DFT results

Crystal  Symmetry  Method  Remark  Result  lab value
In10Sb3PAs6  P1  PET-MAD-S 1.6 (machine-learned potential)  -  Voigt–Reuss–Hill shear modulus 23.63 GPa; VRH-averaged elastic modulus E 61.58 GPa; frequency of the highest optical mode at Γ in the computed cell 291.3 cm⁻¹; alloy formation enthalpy from the C2 parent compounds In₅P₂As₃ and In₅Sb₂As₃ 6.146 meV/atom; Poisson's ratio (Hill) 0.303; hardness (Vickers, empirical estimate) 3.568 GPa  -
cubic SrTiO₃  Pm3̄m  PET-OMat-S (machine-learned potential)  -  Voigt–Reuss–Hill shear modulus 107.5 GPa; VRH-averaged elastic modulus E 266.0 GPa; stiffness matrix element C11 311.6 GPa; stiffness matrix element C12 97.56 GPa; stiffness matrix element C44 107.8 GPa; Poisson's ratio (Hill) 0.237  shear modulus = 112.8 GPa (pulse-echo ultrasonics at ambient conditions), Young's modulus = 285 GPa, C11 = 316 GPa (cubic, single crystal, 298 K, adiabatic), C12 = 100.64 GPa (cubic, single crystal, 298 K), C44 = 127 GPa (cubic), Poisson's ratio = 0.226 (perovskite, 298 K, Hill average of single-crystal elastic constants, ultrasonic pulse)
BiSbBr₆  R3  optB88-vdW  -  Voigt–Reuss–Hill shear modulus 6.23 GPa; VRH-averaged elastic modulus E 16.06 GPa; stiffness matrix element C11 23.20 GPa; stiffness matrix element C12 10.23 GPa; stiffness matrix element C13 7.13 GPa  -
B₄AlSb₃As₂  Imm2  PET-OMAD-S (machine-learned potential)  -  Voigt–Reuss–Hill shear modulus 61.01 GPa; VRH-averaged elastic modulus E 151.3 GPa; frequency of the highest optical mode at Γ in the computed cell 645.1 cm⁻¹; alloy formation enthalpy from the Cm parent compounds B₄AlSb₅ and B₄AlAs₅ 21.12 meV/atom; Poisson's ratio (Hill) 0.240; hardness (Vickers, empirical estimate) 9.213 GPa  -
LaAgF₄  R3̄m  SevenNet-l3i5 (machine-learned potential)  -  Voigt–Reuss–Hill shear modulus 15.35 GPa; VRH-averaged elastic modulus E 42.21 GPa; stiffness matrix element C11 108.0 GPa; stiffness matrix element C12 51.48 GPa; stiffness matrix element C13 36.18 GPa; stiffness matrix element C33 66.01 GPa  -
WMoB4  R3m  MACE-MPA-0 (machine-learned potential)  -  Voigt–Reuss–Hill shear modulus 203.4 GPa; VRH-averaged elastic modulus E 509.4 GPa; stiffness matrix element C11 625.9 GPa; stiffness matrix element C12 159.4 GPa; stiffness matrix element C13 221.8 GPa; stiffness matrix element C33 625.0 GPa  -
Cs₂Na₂PBr  P4mm  DFT-PBE  -  Voigt–Reuss–Hill shear modulus 6.35 GPa; VRH-averaged elastic modulus E 16.22 GPa; stiffness matrix element C11 28.55 GPa; stiffness matrix element C12 2.04 GPa  -
MgLu₂  R32  PET-MAD-S 1.6 (machine-learned potential)  -  Voigt–Reuss–Hill shear modulus 12.04 GPa; VRH-averaged elastic modulus E 33.10 GPa; stiffness matrix element C11 59.79 GPa; stiffness matrix element C12 49.50 GPa; stiffness matrix element C13 21.11 GPa; stiffness matrix element C33 91.65 GPa  -
La₂Hf₃CN₄  R3̄m  PET-MAD-S 1.6 (machine-learned potential)  -  Voigt–Reuss–Hill shear modulus 133.7 GPa; VRH-averaged elastic modulus E 324.0 GPa; stiffness matrix element C11 356.1 GPa; stiffness matrix element C12 80.27 GPa; stiffness matrix element C13 112.8 GPa; stiffness matrix element C33 364.3 GPa  -
Sn₃S₂Se₄  Cm  SevenNet-0+D3(BJ) (machine-learned potential)  -  Voigt–Reuss–Hill shear modulus 14.58 GPa; VRH-averaged elastic modulus E 38.60 GPa; Poisson's ratio (Hill) 0.324  -
Sc₃InN₄  Pm3̄m  DFT-PBEsol  -  Voigt–Reuss–Hill shear modulus 140.1 GPa; VRH-averaged elastic modulus E 341.9 GPa; alloy formation enthalpy from the Fm3̄m parent compounds ScN and InN 57.84 meV/atom; Poisson's ratio (Hill) 0.220; vL (polycrystal) 8.424 km s⁻¹; isotropic aggregate VS 5.046 km s⁻¹  -
LaScSi2O7  C2  MACE-MPA-0 (machine-learned potential)  -  Voigt–Reuss–Hill shear modulus 57.02 GPa; VRH-averaged elastic modulus E 149.6 GPa; Poisson's ratio (Hill) 0.312  -
Ag₃Pt  Pm3̄m  SevenNet-l3i5 (machine-learned potential)  -  Voigt–Reuss–Hill shear modulus 39.71 GPa; VRH-averaged elastic modulus E 107.7 GPa; ΔH_mix from the Fm3̄m end members Ag and Pt 12.66 meV/atom; Poisson's ratio (Hill) 0.355; vL (polycrystal) 3.769 km s⁻¹; isotropic aggregate VS 1.785 km s⁻¹  -
In₄AlP₄As  R3m  PET-OMAD-S (machine-learned potential)  -  Voigt–Reuss–Hill shear modulus 30.38 GPa; VRH-averaged elastic modulus E 78.76 GPa; stiffness matrix element C11 110.9 GPa; stiffness matrix element C12 44.00 GPa; stiffness matrix element C13 37.09 GPa; stiffness matrix element C33 122.2 GPa  -
Cu₃VSeS₃  R3m  PET-OMat-S (machine-learned potential)  -  Voigt–Reuss–Hill shear modulus 24.88 GPa; VRH-averaged elastic modulus E 62.36 GPa; frequency of the highest optical mode at Γ in the computed cell 430.8 cm⁻¹; alloy formation enthalpy from the P4̄3m parent compounds Cu₃VSe₄ and Cu₃VS₄ -2.381 meV/atom; Poisson's ratio (Hill) 0.253; vL (polycrystal) 4.210 km s⁻¹  -
AlInSb₂  P4̄m2  DFT-PBE  -  Voigt–Reuss–Hill shear modulus 23.77 GPa; VRH-averaged elastic modulus E 60.27 GPa; alloy formation enthalpy from the F4̄3m parent compounds InSb and AlSb 11.60 meV/atom; Poisson's ratio (Hill) 0.268; vL (polycrystal) 3.936 km s⁻¹; isotropic aggregate VS 2.217 km s⁻¹  -
ZrTiNbN3  Imm2  SevenNet-0 (machine-learned potential)  -  Voigt–Reuss–Hill shear modulus 92.47 GPa; VRH-averaged elastic modulus E 250.1 GPa; Poisson's ratio (Hill) 0.352; vL (polycrystal) 7.689 km s⁻¹; isotropic aggregate VS 3.670 km s⁻¹; elastic-constant Debye temperature TD 551.8 K  -
L12 CuNi₃  -  EAM (force field)  -  Voigt–Reuss–Hill shear modulus 74.68 GPa; VRH-averaged elastic modulus E 196.8 GPa; ΔH_mix from the Fm3̄m end members Cu and Ni 21.25 meV/atom; Poisson's ratio (Hill) 0.317; vL (polycrystal) 5.633 km s⁻¹; isotropic aggregate VS 2.914 km s⁻¹  -
Al₂AsSb  P3m1  PET-OMAD-S (machine-learned potential)  -  Voigt–Reuss–Hill shear modulus 29.38 GPa; VRH-averaged elastic modulus E 75.21 GPa; stiffness matrix element C11 96.88 GPa; stiffness matrix element C12 39.69 GPa; stiffness matrix element C13 31.26 GPa; stiffness matrix element C33 115.0 GPa  -
In₃GaSbP₃  R3m  DFT-PBE  -  Voigt–Reuss–Hill shear modulus 28.91 GPa; VRH-averaged elastic modulus E 73.56 GPa; frequency of the highest optical mode at Γ in the computed cell 295.1 cm⁻¹; alloy formation enthalpy from the P4̄3m parent compounds In₄SbP₃ and Ga₄SbP₃ 13.91 meV/atom; Poisson's ratio (Hill) 0.272; hardness (Vickers, empirical estimate) 4.365 GPa  -
L12 YAl₃  Pm3̄m  PET-MAD-S 1.6 (machine-learned potential)  -  Voigt–Reuss–Hill shear modulus 59.30 GPa; VRH-averaged elastic modulus E 138.5 GPa; stiffness matrix element C11 138.6 GPa; stiffness matrix element C12 34.96 GPa; stiffness matrix element C44 64.91 GPa; Poisson's ratio (Hill) 0.168  -
Na₂HF  P4/mmm  PET-MAD-S 1.6 (machine-learned potential)  -  Voigt–Reuss–Hill shear modulus 28.36 GPa; VRH-averaged elastic modulus E 66.69 GPa; alloy formation enthalpy from the Fm3̄m parent compounds NaF and NaH -10.49 meV/atom; Poisson's ratio (Hill) 0.176; vL (polycrystal) 5.755 km s⁻¹; isotropic aggregate VS 3.608 km s⁻¹  -
Zn₂SeS  P4̄m2  DFT-r2SCAN  -  Voigt–Reuss–Hill shear modulus 32.68 GPa; VRH-averaged elastic modulus E 85.08 GPa; stiffness matrix element C11 124.0 GPa; stiffness matrix element C12 32.58 GPa; stiffness matrix element C13 58.01 GPa; stiffness matrix element C33 98.12 GPa  -
HfTa₂C₃  P3̄m1  PET-OMat-S (machine-learned potential)  -  Voigt–Reuss–Hill shear modulus 189.4 GPa; VRH-averaged elastic modulus E 464.1 GPa; stiffness matrix element C11 520.1 GPa; stiffness matrix element C12 145.2 GPa; stiffness matrix element C13 176.5 GPa; stiffness matrix element C33 493.3 GPa  -
BaPbO₃  Imma  SevenNet-0 (machine-learned potential)  -  Voigt–Reuss–Hill shear modulus 29.22 GPa; VRH-averaged elastic modulus E 79.34 GPa; Poisson's ratio (Hill) 0.357; vL (polycrystal) 4.085 km s⁻¹; isotropic aggregate VS 1.925 km s⁻¹; elastic-constant Debye temperature TD 253.2 K  BaPbO3 (phase not stated): Debye temperature = 166 K (oxygen-deficient, n-type)
Sr₂ZrSnO₆  P4/mmm  DFT-PBEsol  -  Voigt–Reuss–Hill shear modulus 93.17 GPa; VRH-averaged elastic modulus E 234.5 GPa; stiffness matrix element C11 283.3 GPa; stiffness matrix element C12 126.2 GPa; stiffness matrix element C13 79.71 GPa; stiffness matrix element C33 319.1 GPa  -
Hg3Zn3Se3TeS2  P31m  Stillinger-Weber (force field)  -  Voigt–Reuss–Hill shear modulus 25.29 GPa; VRH-averaged elastic modulus E 67.21 GPa; frequency of the highest optical mode at Γ in the computed cell 419.1 cm⁻¹; alloy formation enthalpy from the P3m1 parent compounds HgZnSeTe and HgZnSeS -5.420 meV/atom; Poisson's ratio (Hill) 0.329; vL (polycrystal) 3.836 km s⁻¹  -
HfZrGe₂O₈  Pm  MACE-MPA-0 (machine-learned potential)  -  Voigt–Reuss–Hill shear modulus 44.25 GPa; VRH-averaged elastic modulus E 114.4 GPa; frequency of the highest optical mode at Γ in the computed cell 791.6 cm⁻¹; Poisson's ratio (Hill) 0.293; vL (polycrystal) 4.840 km s⁻¹; isotropic aggregate VS 2.621 km s⁻¹  -
TaW₂Mo₂  C2/m  PET-OMat-S (machine-learned potential)  -  Voigt–Reuss–Hill shear modulus 107.2 GPa; VRH-averaged elastic modulus E 282.4 GPa; Poisson's ratio (Hill) 0.317; vL (polycrystal) 5.159 km s⁻¹; isotropic aggregate VS 2.671 km s⁻¹; elastic-constant Debye temperature TD 350.6 K  -
MgCdSSe  P3m1  r²SCAN+D3(BJ)-ATM  -  Voigt–Reuss–Hill shear modulus 17.06 GPa; VRH-averaged elastic modulus E 46.45 GPa; stiffness matrix element C11 79.80 GPa; stiffness matrix element C12 46.91 GPa; stiffness matrix element C13 40.07 GPa; stiffness matrix element C33 89.06 GPa  -
Ti₂NbN₃  Immm  MACE-MPA-0 (machine-learned potential)  -  Voigt–Reuss–Hill shear modulus 128.7 GPa; VRH-averaged elastic modulus E 332.9 GPa  -
V₂RuIrO₈  P2/m  PET-OMat-S (machine-learned potential)  doubtful: it relaxed to a cell whose proportions differ from the given one's by over 8%  Voigt–Reuss–Hill shear modulus 96.71 GPa; VRH-averaged elastic modulus E 253.2 GPa; frequency of the highest optical mode at Γ in the computed cell 679.0 cm⁻¹; alloy formation enthalpy from the P2/m parent compounds Ru₃IrO₈ and V₃IrO₈ 40.78 meV/atom  -